Simulation summary

With LDA (VWN), we obtain for L12-ordered Fe<sub>3</sub>Pt a theoretical electronic band gap of 0.00 eV.
Calculations on Ag<sub>2</sub>SiTe<sub>4</sub>Zn (I-4) with DFT-r2SCAN yield a lowest zone-centre optic mode frequency (negative when imaginary) of 28.03 1/cm.
Calculations on rutile niobium dioxide (P4<sub>2</sub>/mnm) (at 2.5 GPa) with MS-PBEl yield a volume of 11.8 Å³ per atom. Experimentally, NbO2 (I41/a) at ambient pressure has a volume of 11.59 Å³/atom (diffraction).
Calculations on InPS4 (I-4) (+1.5% uniaxial strain along [001], other dimensions held) with DFT-r2SCAN yield a strain-induced change in total energy of 0.499 meV per atom and a uniaxial stress (tension positive) of 0.523 GPa.
Calculations on hafnium silicate (HfSiO<sub>4</sub>) (I4<sub>1</sub>/amd) (-2% uniaxial strain along [110]) with PET-MAD-S 1.6 (machine-learned potential) yield an average lattice thermal conductivity at room temperature of 21.31 W/m·K, a lattice thermal conductivity perpendicular to the c axis at room temperature of 19.79 W/m·K, a phonon thermal conductivity along the c-axis at room temperature of 24.35 W/m·K and an average lattice thermal conductivity of the isotopically pure crystal at room temperature of 21.48 W/m·K. Measurements on unstrained HfSiO4 (I41/amd) find a thermal conductivity of 11 W/(m K) (polycrystal, 295 K) and a thermal conductivity of 13.3 W/(m K) (polycrystal, 97.6% dense, 303 K, laser flash and hot disk).
Calculations on BeCd<sub>3</sub>S<sub>3</sub>Te (P3m1) with DFT-PBEsol (remark: without LO-TO splitting) yield a maximum zone-center phonon frequency (no LO-TO splitting) of 590 1/cm.
Calculations on hexagonal LiO (P63/mmc) (+0.8% biaxial strain in the (10-10) plane) with DFT-PBEsol yield a theoretical minimum vertical band gap of 2.101 eV. In the lab, unstrained LiO (P63/mmc) shows an optical gap of 3.0 eV (powder, 295 K, UV/Vis diffuse reflectance).
Calculations on Cs2O8IBr (I-4m2) (+1.5% biaxial strain in the (001) plane, other dimensions held) with DFT-r2SCAN yield a ⟨d<sub>NN</sub>⟩ of 1.942 Å, a minimum distance from I to its nearest neighbors of 1.775 Å and a maximum first-shell bond length around iodine of 1.775 Å.
With SOGGA, we obtain for MgPt2Co (C2/m) a total magnetic moment per atom of 0.52 Bohr magnetons per atom.
Calculations on AgMgNaS<sub>4</sub>Sn (I-4) with DFT-PBEsol yield an E<sub>f</sub> of -0.75 eV atom⁻¹.
With DFT-r2SCAN, we obtain for AlAs<sub>2</sub>In<sub>2</sub>Sb (P3m1) a lowest zone-centre optic mode frequency (negative when imaginary) of 37.25 1/cm.
Calculations on ordered In<sub>0.5</sub>Ga<sub>0.5</sub>BN<sub>2</sub> (I-42m) with DFT-r2SCAN (remark: without LO-TO splitting) yield a maximum zone-center phonon frequency (no LO-TO splitting) of 908 1/cm.
Calculations on ordered Ta<sub>0.75</sub>Nb<sub>0.25</sub>W (Pmm2) with DFT-HSE06 yield an electronic density of states near the Fermi level (within about 0.2 eV) of 0.709 states/eV per atom.
Calculations on SSiTe (R-3m) with rVV10 yield a lowest zone-centre optic mode frequency (negative when imaginary) of 23.47 1/cm.
With DFT-HSE06, we obtain for AgPtTi<sub>2</sub> (P4/mmm) an electronic density of states near the Fermi level (within about 0.2 eV) of 0.880 states/eV per atom and a mean carrier speed at the Fermi energy of 4.626 10⁵ m/s.
With DFT-PBEsol, we obtain for ordered In<sub>0.2</sub>Ga<sub>0.8</sub>Sb (I-4m2) an E<sub>f</sub> of -0.10 eV atom⁻¹.